Simulation summary

intermetallic ZrNi<sub>2</sub>Al<sub>5</sub> (I4/mmm) / SG4 / mean density of states in a window of roughly ±0.2 eV centred on E<sub>F</sub> 0.309 states/eV per atom
intermetallic Ni<sub>2</sub>AgCu<sub>5</sub> (Pmm2), under uniaxial strain of -1% in the [100] direction / r2SCAN+rVV10 / mean density of states in a window of roughly ±0.2 eV centred on E<sub>F</sub> 0.483 states/eV per atom
Ta5Ga3 (I4/mcm), +1.6% biaxial strain in the (110) plane, other dimensions held / r2SCAN / mean density of states in a window of roughly ±0.4 eV centred on E<sub>F</sub> 0.555 states/eV per atom / avg. in-plane stress (+ = tension) 6.749 GPa
Sn<sub>6</sub>GeC<sub>5</sub> (P3m1) / HSE06 / calculated bandgap energy 0.00 eV
intermetallic Sr<sub>8</sub>Ir<sub>4</sub>CoPt<sub>3</sub> (R3m) / r2SCAN / mean atomic volume 33.3 Å³ per atom
Ag<sub>3</sub>GeF<sub>7</sub> (R3m), ε = +3% along [11-20], all other strain components zero / evGW@r2SCAN / calculated bandgap energy 4.37 eV
Nb<sub>3</sub>WC<sub>2</sub>N<sub>2</sub> (P3m1) / PBEsol / ΔH<sub>f</sub> -0.79 eV/atom
molybdenum gold oxide (Mo<sub>4</sub>Au<sub>3</sub>O<sub>12</sub>) (Im-3) / BEEF-vdW / calculated bandgap energy 0.00 eV
niobium molybdenum aluminum carbide (NbMoAlC) (P-3m1) / HSE06 (remark: doubtful: it includes the strain energy of another functional's geometry) / ΔH<sub>f</sub> -0.44 eV/atom
WGe<sub>4</sub>C<sub>5</sub> (R3m) / r2SCAN / ΔH<sub>f</sub> 0.42 eV/atom
C<sub>3</sub>H<sub>9</sub>In (P4<sub>2</sub>/n) / HSE06+D3(BJ) / mean atomic volume 9.9 Å³ per atom; vs experimental value: volume 10.27 Å³/atom (100 K, diffraction)
Cu<sub>2</sub>CdSnS<sub>3</sub>Se (Cm), ordered, space group Cm, 50% unlike pairs / PBEsol / mean atomic volume 21.7 Å³ per atom
SrO<sub>2</sub> (strontium peroxide) (Pnma), (001)-plane biaxial strain: +1.6% / PBEsol / d<sub>max</sub> from O to its first coordination shell 1.487 Å / out-of-plane strain ε<sub>⊥</sub> for the (001) orientation -2.414 %
intermetallic Nb<sub>2</sub>Co<sub>3</sub>Mo (R-3m) / PBEsol / bulk modulus B 252 GPa
cesium lithium zirconium selenide (Cs<sub>2</sub>Li<sub>2</sub>ZrSe<sub>4</sub>) (C222) / GAM (remark: doubtful) / electron effective mass 1.35 m_e
C<sub>6</sub>H<sub>4</sub>Br<sub>2</sub>S (P2<sub>1</sub>/c), pressurized to 1.5 GPa / HSE06+D3 / d<sub>max</sub> from C to its first coordination shell 1.435 Å / (V − V<sub>0</sub>)/V<sub>0</sub> -11.78 %
intermetallic Y<sub>2</sub>CuZn<sub>4</sub>Ga<sub>3</sub> (P-4m2), (100)-plane biaxial strain: +2% / HSE06 / mean atomic volume 18.5 Å³ per atom
Mn2AlPt (P4/mmm) / LDA (remark: not the ground state) / net magnetic moment μ 1.09 μB per atom
intermetallic CoFe<sub>3</sub>PdNi<sub>3</sub> (Imm2) / rev-vdW-DF2 / mean density of states in a window of roughly ±0.2 eV centred on E<sub>F</sub> 0.672 states/eV per atom / spin polarization near E<sub>F</sub> -51.00 % / max. atomic spin moment m<sub>s</sub> 2.748 Bohr magnetons
FeAl (iron monoaluminide) (R-3m) / RPA@PBEsol (remark: not the ground state; doubtful: it includes the strain energy of another functional's geometry) / structural energy difference relative to the Pnma form 82.55 meV per atom
ordered CdSe<sub>0.5</sub>Te<sub>0.5</sub> (P4/nmm), under uniaxial strain of -1.5% in the [100] direction / LAK / mean density of states in a window of roughly ±0.2 eV centred on E<sub>F</sub> 0.144 states/eV per atom
Hf<sub>4</sub>CN (Cmmm) / LAK (remark: doubtful: it includes the strain energy of another functional's geometry) / ΔH<sub>f</sub> -1.00 eV/atom
intermetallic Rh<sub>5</sub>Pt (P4/mmm), constrained to the Rh<sub>5</sub>Co lattice / r2SCAN / mean density of states in a window of roughly ±0.4 eV centred on E<sub>F</sub> 1.261 states/eV per atom
AgGaTeS (I2<sub>1</sub>2<sub>1</sub>2<sub>1</sub>), constrained to the AgInTeS lattice / r2SCAN / calculated bandgap energy 0.64 eV
Zn<sub>2</sub>HgSe<sub>2</sub>Te (Cm) / PET-MAD-S 1.6 (machine-learned potential) / ΔH<sub>f</sub> -0.58 eV/atom
intermetallic VFeCoRh (Pmmm) / PBEsol / net magnetic moment μ 0.31 μB per atom
Al<sub>4</sub>N<sub>2</sub>PAs (Pmm2) / r2SCAN+D3(BJ) / mean atomic volume 20.0 Å³ per atom
LiS (lithium persulfide) (P6<sub>3</sub>/mmc), (0001)-plane biaxial strain: +3% / r2SCAN / electron effective mass 0.63 m_e
TaCrSi<sub>3</sub>C<sub>5</sub> (P3m1) / PET-OMat-S (machine-learned potential) / elastic constant C<sub>44</sub> 53.92 GPa / VRH Poisson's ratio 0.291 / aggregate compressional wave velocity V<sub>P</sub> 7.389 km s⁻¹ / S-wave velocity of the polycrystalline material 4.014 km s⁻¹ / Debye temperature derived from elastic moduli 593.6 K
TiIr2 (Fd-3m) / PBEsol / lowest ω<sub>opt</sub>(Γ) (< 0 if imaginary) -105.1 cm-1
BaMgAgGa (R3m), +2.4% uniaxial strain along [0001] / HSE06 / calculated bandgap energy 0.00 eV
lead zirconium niobium oxide (Pb<sub>3</sub>ZrNb<sub>2</sub>O<sub>9</sub>) (Cm) / PBEsol / mean atomic volume 13.6 Å³ per atom